Computed values

berndtite (SnS2) [P-3m1], 2D sheet, 2 layers by r²SCAN+rVV10 => cleavage energy 0.27 J/m2
Al3N2P [P3m1] by PBE => lattice constant a 3.324 Å, lattice constant c 8.448 Å
HfZrO4 [Cmmm], (100) face, 6.8 Å film by r²SCAN => surface energy 0.96 J/m2
ZrSn3O8 [R-3] by PBEsol => shear modulus (Hill average) 102.7 GPa, Young's modulus (Hill average) 266.5 GPa, Poisson's ratio (Hill average) 0.297, longitudinal speed of sound in a polycrystal 7.108 km/s, transverse speed of sound in a polycrystal 3.818 km/s, elastic Debye temperature 565.6 K
Mn2PdNi [P4/mmm], (110) face, 8.1 Å film by PET-OMat-S (machine-learned potential) => surface energy 1.59 J/m2
Cs3RbCl4 [Pm-3m] by PBEsol => static dielectric constant 6.3
LiMg2Sn [Cm], (010) surface, 6.7 Å film by PBE => density of states within about 0.2 eV of the Fermi level 0.321 states/eV per atom
KLaPdO3 [C2/m] by PBE => formation energy -2.00 eV/atom
SnGe4SeTe4 [Cm], P replacing Te (site 1 of 4), 1 in 12 by PBEsol => lattice constant a 7.085 Å, lattice constant b 4.150 Å, lattice constant c 17.35 Å, mean distance from the doped site to its 6 nearest neighbours 2.676 Å, change in volume per atom -3.066 %
KHS [P21/m] by PBEsol => lattice constant a 4.275 Å, lattice constant b 4.865 Å, lattice constant c 6.494 Å, density 1.811 g/cm³, mean distance to the nearest neighbour 1.874 Å, β of the conventional cell 101.5 ° [experimental value: a = 4.306, b = 4.91, c = 6.538 Å (4 K, neutron powder diffraction, on the paper's own axes); KHS (B22, R-3m): density = 1.71 g/cm³]
Ga2Se3 [R-3c], (10-11) face, 8.0 Å film by WC => electron affinity 5.05 eV
In [I4/mmm], (001) surface, 13.9 Å film by PBE+rVV10L => work function 4.01 eV [experimental value: In (tetragonal, I4/mmm): work function = 4.12 eV]
fluorite-type Al2Cu [Fm-3m], (110) face, 16.4 Å film by PBE => density of states within about 0.2 eV of the Fermi level 0.332 states/eV per atom
WS2 [P63/mmc] by PBE+D3(BJ) => volume 17.4 Å³/atom [experimental value: volume = 17.68 Å³/atom (diffraction)]
Ta2B [Pbcn] by PBEsol => density of states within about 0.4 eV of the Fermi level 0.658 states/eV per atom
CdI2-type NiTe2, (10-10) face, 10.0 Å film by PBEsol (remark: doubtful) => density of states within about 0.2 eV of the Fermi level 0.496 states/eV per atom